Simulation summary

Y2LiSb4 (P-4m2) was studied in DFT-PBEsol, where its bulk modulus K equals 60 GPa.
TiCu2Pd (P4/mmm) was studied in DFT (r2SCAN), where its atomic volume equals 14 Å3/atom.
NbVCN (P-6m2) was studied in WC, where its net magnetization equals 0.1 μ_B/atom.
Within HSE12s, NiCoZrHf (No. 38) is found to have an electronic density of states near the Fermi level (within about 0.2 eV) of 0.647 states/eV per atom and a Fermi velocity averaged over the Fermi surface of 3.393 10⁵ m/s.
Within hybrid DFT (HSE06), baddeleyite-type NbNO (P21/c) is found to have a calculated E_gap of 2.8 eV. In experiments on NbNO (P21/c), the optical gap is 2.1 eV (at an unstated temperature, on a film).
Within DFT-PBEsol, AlCuSiSe4 (No. 82) (remark: without LO-TO splitting) is found to have a highest Γ-point phonon frequency of 411 cm^-1.
Sn2ZnBeAs4 (No. 121) was studied in HISS, where its calculated minimum direct band gap equals 1.244 eV.
AuSn (P21/m) was studied in DFT-PBEsol, where its formation energy equals -0.2 eV atom⁻¹. When AuSn (P63/mmc) is measured, the formation enthalpy is -30.5 kJ/mol (at 273 K, by metal solution calorimetry).
NiAs-type AlAs was studied in sX-LDA, where its electronic density of states near the Fermi level (within about 0.2 eV) equals 0.163 states/eV per atom and its Fermi velocity averaged over the Fermi surface equals 7.606 10⁵ m/s.
Within WC, TaLi7O6 (No. 146) (under uniaxial strain of +2.4% in the [0001] direction) is found to have an atomic volume of 9 Å3/atom.
Within MN15, Ba4SrO5 (I4/m) (+2.25% shear strain between [110] and [001]) is found to have a calculated minimum direct band gap of 4.965 eV.
Within PET-OMAD-S (machine-learned potential), Mo2NbTaP4 (No. 25) (remark: without LO-TO splitting) is found to have a highest Γ-point phonon frequency of 421 cm^-1.